SrCaVWO6(013) slab (P-1, no. 2) by DFT (r2SCAN) -> surface energy 1.41 J/m²
ZnSnWSe5 (C2, no. 5) by r²SCAN+rVV10 -> volume 23.6 Å³ per atom
TaFe2As3 (Pmn21, no. 31) by r²SCAN+rVV10 -> density 9.48 g/cm³, energy above competing phases 50 meV/atom, cohesive energy 4.84 eV/atom, states at Fermi level 0.25 per eV per atom
KCo3Os4O12 (Im-3, no. 204) by DFT (r2SCAN) -> formation energy -1.13 eV per atom
ScPtZn2 (Fm-3m), (100) surface by DFT (r2SCAN) -> surface energy 1.53 J/m²
BaAg2O2 (I41/amd) by DFT (r2SCAN) -> density 6.90 g/cm³, cohesive energy 3.97 eV/atom
GeSbSe4 (C2/c, no. 15) by r²SCAN+rVV10 -> volume 29.0 Å³ per atom
HfMn2 (R-3m) by DFT (r2SCAN) -> volume 15.6 Å³ per atom [measured: HfMn2 (P63/mmc): volume 14.79 Å³/atom (diffraction)]
CsBaBi (P-62m) by r²SCAN+rVV10 -> density 5.47 g/cm³, cohesive energy 2.70 eV/atom
AgZrNS (Pmn21, no. 31) by hybrid DFT (HSE06) -> calculated least direct gap 2.38 eV, calculated band gap with spin-orbit coupling 2.38 eV
SrIr2O5 (Cmcm, no. 63) by DFT (r2SCAN) -> formation energy -1.40 eV per atom
Cr2ZnGe (P21, no. 4), NSP calculation by DFT (r2SCAN) -> volume 12.8 Å³ per atom
Mo2O3 (P4/mbm, no. 127) by DFT (r2SCAN) -> density 5.95 g/cm³, energy above competing phases 131 meV/atom, cohesive energy 5.72 eV/atom, states at Fermi level 0.16 per eV per atom
ZnV5(PO4)4 (C2/m) by r²SCAN+U -> formation energy -2.39 eV per atom
NiAl2O5 (P-1) by r²SCAN+U -> volume 8.9 Å³ per atom
Ca2La4Ni3N6 (Immm), double counting: fixed, bands: pbesol, kelvin: 600 by PBEsol+DMFT at 600 K with no U on the anions and a fixed double counting -> magnetic ions' share of the states at the poorer edge of the gap by DMFT, taken as 0 if there is no gap or a wide band sets it 0.00 %